DFT results

Q: What does PBEsol give for cubic BaKAs (F4̄3m, #216) (remark: without LO-TO splitting)?
A: The ω_max(Γ) is 131 cm^-1.

Q: What does PBEsol give for tetragonal Cu₂SrO₂ (I4₁/amd, #141) (under uniaxial strain of -1% in the [001] direction)?
A: The V/N is 14.3 Å³ per atom.

Q: What does PBEsol+U give for cubic TiMg₂Se₄ (Fd3̄m, #227) (at a pressure of 1.5 GPa)?
A: The V/N is 22.8 Å³ per atom.

Q: What does rSCAN give for trigonal CuNiSb₂ (P3̄m1, #164)?
A: The density of states within about 0.2 eV of the Fermi energy is 0.342 states/eV per atom and the Fermi-surface average of vF is 7.878 10⁵ m/s.

Q: What does HSEsol give for hexagonal AgSr₂LiSb₂ (P6̄m2, #187)?
A: The calculated Eg is 0.85 eV.

Q: What does r²SCANh give for trigonal Cd₂RbCsAs₂ (P3̄m1, #164) (constrained to the CsKCd₂As₂ lattice)?
A: The calculated direct band gap is 0.696 eV.

Q: What does r²SCAN+SOC give for monoclinic Ca₄PBiBr₂ (P2/m, #10)?
A: The ΔEf is -1.65 eV atom⁻¹.

Q: What does PET-MAD-S 1.6+D3(BJ) (machine-learned potential) give for Sr2Ca4P3At3 (C2/m)?
A: The bulk modulus B0 is 30 GPa.

Task: estimate the PBEsol result for InGa3SbAs3 (Amm2) (at 1 GPa).
Answer: min. optical phonon freq. at Γ (imag. as negative) 42.68 cm^-1

Q: What does HSE06 give for tetragonal AcKPH (P4/nmm, #129)?
A: The ΔEf is -0.75 eV atom⁻¹.

Q: What does SevenNet-0 (machine-learned potential) give for rhombohedral TaScC₂ (R3m, #160)?
A: The ΔEf is -0.50 eV atom⁻¹.

Task: estimate the LDA result for hcp Au (under uniaxial strain of -1% in the [112̄0] direction).
Answer: V/N 16.8 Å³ per atom
In experiments on unstrained Au (P63/mmc), the volume is 17.77 Å³/atom (diffraction).